Computed values

Compound & Space group & Case & Functional & Remark & Total magnetic moment per atom [μ_B/atom] & measured \\
\hline
MnMgSSe & - & two-dimensional (2D) nanosheet & DFT-HSE06 & not the ground state & 1.25 & - \\
AgCrS2 & R3m & +1% uniaxial strain along [0001] & DFT-r2SCAN & - & 0.75 & - \\
VNb2TaO8 & Pm & - & WC & - & 0.20 & - \\
Fe13Si3 & Pm-3m & - & DFT-PBEsol & - & 1.43 & - \\
SrTi3O6 & R32 & - & DFT-PBE & - & 0.20 & - \\
NbMnN & I-4m2 & on the lattice of VMnN & DFT-PBEsol & - & 0.48 & - \\
Rb3MnO3 & P21/c & - & DFT-r2SCAN & - & 0.00 & - \\
perovskite-type Mn4C & Pm-3m & -3% biaxial strain in the (111) plane, other dimensions held & TPSS & doubtful & 0.10 & - \\
PtMnO4 & Cmmm & - & DFT-PBE & - & 0.52 & - \\
Mo4FeCoB4 & P4/m & biaxially strained by -2% in the (110) plane & DFT (LDA) & - & 0.19 & - \\
CuMnSb & I-4m2 & -2% biaxial strain in the (001) plane & DFT-PBEsol & - & 0.00 & - \\
Cr4O5 & Cmcm & - & DFT-PBE & - & 1.48 & - \\
LiMn2Ge3O9 & P-1 & - & DFT-r2SCAN & - & 0.60 & - \\
Co2AgAl & Fm-3m & - & DFT-PBEsol & - & 0.33 & - \\
WNb2VO8 & Pm & - & DFT-HSE06 & - & 0.22 & - \\
CrTe2 & Pa-3 & ferromagnetic configuration & DFT-PBEsol & - & 0.76 & CrTe2 (P-3m1): saturation moment per atom = 0.7 μB (magnetisation) \\
NaFeF3 & Cmcm & - & PBE+U & - & 0.80 & - \\
Ag2Zr2CrF14 & C2 & - & PBE+U & - & 0.21 & - \\
LuSc2Mn3O9 & P63cm & - & PBE+U & - & 0.00 & - \\
CsMoF3 & Pm-3m & lattice parameters set to CsMnF3 values & DFT-PBEsol & - & 0.00 & - \\
MgCoCr4O8 & F-43m & - & PBE+U & - & 0.64 & - \\
LuCo2P2 & I4/mmm & - & DFT-PBE & - & 0.00 & - \\
MgLaTiO4 & I4mm & - & TPSS & - & 0.14 & - \\
ScMn6P4 & P-6m2 & - & DFT-PBE & - & 0.71 & - \\
MnBi & P63/mmc & - & AM05 & - & 1.70 & saturation moment per atom = 1.92 μB (NiAs type, low-temperature phase) \\
CaCoSi2O6 & C2/c & -2% axial strain in the [010] direction & PBEsol+U & - & 0.30 & - \\
GaVAs2I2 & Cm & lattice parameters set to AlVAs2I2 values & vdW-DF-cx & - & 0.11 & - \\
Fe2CoNi & P4/mmm & -2.25% biaxial (001) strain at constant perpendicular cell length & DFT (LDA) & - & 1.93 & - \\
cubic perovskite LaCoO3 & - & - & DFT-PBEsol & doubtful & 0.33 & LaCoO3 (perovskite, pseudocubic): saturation moment per atom = 0.7 μB (10 K, per Co, at 25 kOe in plane; epitaxial film, tensile-strained on SrTiO3/Si(100), SQUID magnetometry) \\
Fe2CoPd & Pmmm & - & WC & - & 1.83 & - \\
V3MoO6 & R3 & - & r2SCAN+rVV10 & doubtful & 0.30 & - \\
Mn3AlC & Pm-3m & 2.5 GPa & DFT-PBE & - & 0.80 & Mn3AlC (Pm-3m) at ambient pressure: saturation moment per atom = 0.756 μB \\